First-principles data

Q: What does r2SCAN+rVV10 give for Cu₂MgSiSeS₃ (space group Cm)?
A: The energy of formation is -0.79 eV per atom.

Task: estimate the r2SCAN+U result for Mg₇Ni₁₆GaO₃₂ (space group I4̄2m) (remark: the magnetic order is undecided).
Answer: net moment 0.30 μB per atom

Task: estimate the DFT (r2SCAN) result for filled skutterudite CaRu₄As₁₂(301).
Answer: surface energy 1.12 J/m²

Q: What does DFT (r2SCAN) give for AuSn₃Se₂ (space group I4/mmm)?
A: The net moment is 0.00 μB per atom.

Q: What does DFT (r2SCAN) give for Ta₂RhH₂ (space group I4/mmm)?
A: The net moment is 0.00 μB per atom.

As measured, FeAsO4 (P21/c) has an ordered moment of 4.01 μB (for Fe, 4.2 K, time-of-flight neutron powder diffraction).
Task: estimate the hybrid DFT (HSE06) result for monoclinic FeAsO₄.
Answer: largest atomic moment 3.93 μB, magnetisation 0.00 T and lead of parallel spins over the best other order -30 meV per magnetic atom

Task: estimate the DFT (r2SCAN) result for Mg₃Se₂S (space group Cc).
Answer: energy of formation -1.52 eV per atom

Q: What does r2SCAN+rVV10 give for BaCu₂Zn₃(112̄0) (space group P6/mmm)?
A: The surface energy is 0.94 J/m².

Q: What does r2SCAN+rVV10 give for the (001) surface of scheelite-type BaMoO4 (space group I41/a)?
A: The semilocal electron affinity is 2.78 eV and the semilocal ionisation energy is 7.27 eV.

Task: estimate the DFT (r2SCAN) result for Y₄UPd₁₅(001) (space group P4/mmm).
Answer: surface energy 1.53 J/m²

Q: What does r2SCAN+rVV10 give for LiAl₅O₈(100) (space group F4̄3m) (remark: may be polar)?
A: The surface energy is 1.66 J/m².

Task: estimate the DFT (r2SCAN) result for TiRh₂Be(110) (space group Fm3̄m).
Answer: surface energy 2.56 J/m²

Q: What does optB86b-vdW give for In3Se4 (space group R-3m)?
A: The density is 5.35 g/cm³, the energy above competing phases is 71 meV/atom and the states at Fermi level is 0.53 per eV per atom.

Task: estimate the r2SCAN, against HSE06's band edges result for a Ga interstitial defect (Gaᵢ) in 9R-BaSiO₃.
Answer: defect's donor level, below the conduction-band bottom 1.38 eV, defect's acceptor level, above the valence-band top 4.10 eV and defect's deepest level, from the nearer band edge 1.98 eV

Measurements on MgSe (Fm-3m) find a formation enthalpy of -293 kJ/mol (powder, tabulated experimental enthalpy).
Task: estimate the hybrid DFT (HSE06) result for NaCl-type MgSe.
Answer: energy of formation -1.40 eV per atom

Q: What does DFT (r2SCAN) give for Aurivillius-phase Bi₂W₂O₉(310) (space group Pbcn)?
A: The ionization potential is 7.32 eV.